Calculated properties

Task: estimate the GGA-PBEsol result for FeW (space group Pm-3m) (1 + 1 superlattice).
Answer: net spin moment 0.9 Bohr magnetons per atom

Task: estimate the GGA-PBEsol result for NaInSe<sub>2</sub> (space group No. 122).
Answer: mean atomic volume 30 Å^3/atom
As measured, NaInSe2 (R-3m) has a volume of 23.79 Å³/atom (diffraction).

Q: What does GGA-PBE give for Be<sub>8</sub>Cu<sub>2</sub>MgCd (space group No. 115) ((1+1) SL)?
A: The density is 4.485 g/cc, the nearest-neighbor distance averaged over all atoms is 2.317 Å, the cell parameter a is 4.433 Å, the lattice parameter c is 6.328 Å, the mean Cd–neighbor distance (16 nearest neighbors) is 2.654 Å and the mean Mg–neighbor distance (16 nearest neighbors) is 2.623 Å.

Q: What does LDA give for a freestanding sheet of TiS<sub>2</sub> (titanium disulphide) (bilayer, one layer rotated by 180°, S directly above S)?
A: The DOS near E<sub>F</sub> (about ±0.2 eV) is 0.162 states/eV per atom.

Q: What does r2SCAN+D3(BJ) give for Sn<sub>2</sub>Ge<sub>2</sub>S<sub>3</sub>Se<sub>4</sub>Te (space group No. 156) ((4+4) SL)?
A: The density is 5.334 g/cc, the nearest-neighbor distance averaged over all atoms is 2.597 Å, the cell parameter a is 3.670 Å, the lattice parameter c is 49.22 Å, the mean Sn–neighbor distance (6 nearest neighbors) is 2.661 Å and the mean Ge–neighbor distance (6 nearest neighbors) is 2.575 Å.

Q: What does r2SCAN+rVV10 give for MoWGe2Si2 (space group P4mm) (2 + 2 superlattice) (remark: doubtful: it includes the strain energy of another functional's geometry)?
A: The formation energy per atom is -0.2 eV per atom.

Q: What does r²SCAN give for VSnS<sub>4</sub> (space group No. 10)?
A: The net spin moment is 0.2 Bohr magnetons per atom.

Q: What does GGA-PBEsol give for Ti<sub>4</sub>CoNiCu<sub>2</sub> (space group No. 99) ((1+1) SL)?
A: The DOS near E<sub>F</sub> (about ±0.4 eV) is 0.980 states/eV per atom, the DOS spin polarization near E<sub>F</sub> is -15.85 % and the highest spin moment of any atom is 0.931 Bohr magnetons.

Task: estimate the GGA-PBE result for Cd3ZnS2Se2 (space group Pm).
Answer: mean atomic volume 26 Å^3/atom

Q: What does PBE+D3(BJ) give for a freestanding sheet of Sb<sub>2</sub>SeTe<sub>2</sub> (remark: doubtful)?
A: The electron affinity is 4.6 eV.

Task: estimate the PET-MAD-S 1.6 (machine-learned potential) result for Zr<sub>2</sub>CN (space group No. 187).
Answer: mean atomic volume 13 Å^3/atom

Q: What does GGA-PBEsol give for FeCoPt (space group No. 107)?
A: The density is 13.81 g/cc, the nearest-neighbor distance averaged over all atoms is 2.493 Å, the cell parameter a is 2.679 Å, the lattice parameter c is 10.38 Å and the mean Pt–neighbor distance (12 nearest neighbors) is 2.654 Å.